Comparing methods with experiment: volume

C18H16N2O4 (P-1)
- calculated, PET-OMat-S+D3(BJ) (machine-learned potential): 9.353 Å³/atom
- calculated, r2SCAN+rVV10: 9.14 Å³/atom
- calculated, rVV10: 9.314 Å³/atom
- calculated, r2SCAN+D3(BJ)-ATM: 9.349 Å³/atom
- calculated, r2SCAN+D3(BJ): 9.243 Å³/atom
- calculated, HSE06+D3: 9.515 Å³/atom
- measured: 9.92 Å³/atom (293 K, diffraction)

HgCN5H2 (P21/c)
- calculated, r2SCAN+rVV10: 11.76 Å³/atom
- measured: 12.14 Å³/atom (298 K, diffraction)

C10H10F2N6O6 (P21/c)
- calculated, r2SCAN+rVV10: 8.89 Å³/atom
- measured: 9.26 Å³/atom (100 K, diffraction)

NiCl2 (R-3m)
- calculated, DFT-PBE: 23.5 Å³/atom
- calculated, DFT-HSE06: 23.35 Å³/atom
- measured: 20.31 Å³/atom (diffraction)

Rb2LiNd(BO3)2 (Pbcm)
- calculated, DFT-r2SCAN: 14.56 Å³/atom
- measured: 14.55 Å³/atom (296 K, diffraction)

Pb3O2Br2 (Pnma)
- calculated, DFT-r2SCAN: 26.2 Å³/atom
- calculated, r2SCAN+rVV10: 25.12 Å³/atom
- measured: 25.20 Å³/atom (diffraction)

C8H10Cl2O4Pb2 (P21/c)
- calculated, r2SCAN+rVV10: 10.87 Å³/atom
- measured: 11.29 Å³/atom (296 K, diffraction)

natron (Na2CO3·10H2O)
- calculated, r2SCAN+rVV10: 8.44 Å³/atom
- measured: 8.81 Å³/atom (diffraction)